Simulation summary

## BaIn2O4 (P21/c), on the r2SCAN structure
LC-ωPBE results
calculated energy gap: 7.94 eV
measured: band gap 2.8 eV (monoclinic, powder, diffuse reflectance)

## cubic calcium zirconate (Pm-3m)
vdW-DF2 results
cell volume per atom: 14.7 Å³/atom
measured: volume 12.99 Å³/atom (diffraction)

## lanthanum zirconate (Fd-3m)
DFT (PBE) results
calculated minimum direct energy gap: 4.00 eV

## rock-salt BaO (Fm-3m)
revTPSS results
lattice constant a: 5.542 Å
measured: a = 5.496 Å (rocksalt)

## chalcopyrite FeAgSe2, at the r2SCAN geometry
r2SCAN0 results
calculated energy gap: 2.73 eV
measured: band gap 0.23 eV (chalcopyrite)

## Ag2Y (I4/mmm)
hybrid DFT (HSE06) results
ΔEf: -0.33 eV per atom
measured: formation enthalpy -79.8 kJ/mol (high-temperature direct synthesis calorimetry)

## chromium(III) oxychloride (Pmmn)
DFT (PBEsol) results
calculated energy gap: 1.15 eV
measured: band gap 3.2 eV

## CaF2 (Fm-3m)
MS2 results
remark: without LO-TO splitting
maximum zone-center phonon frequency (no LO-TO splitting): 322 cm-1
measured: highest zone-centre phonon 323 cm⁻¹ (fluorite, single crystal, 300 K, Raman spectroscopy)

## NiTiSb (F-43m)
HSE06+D3 results
remark: in its own antiferromagnetic order
net magnetic moment μ: 0.00 μB/atom

## indium(I) iodide (Cmcm)
SCAN results
cell volume per atom: 37.9 Å³/atom
measured: volume 37.35 Å³/atom (diffraction)

## C15 Rh2Sm
r2SCAN-L results
lattice constant a: 7.606 Å
measured: a = 7.492 Å (MgCu2 type, Rh-rich)

## Fe2As (P4/nmm)
HSEsol results
ΔEf: -0.10 eV per atom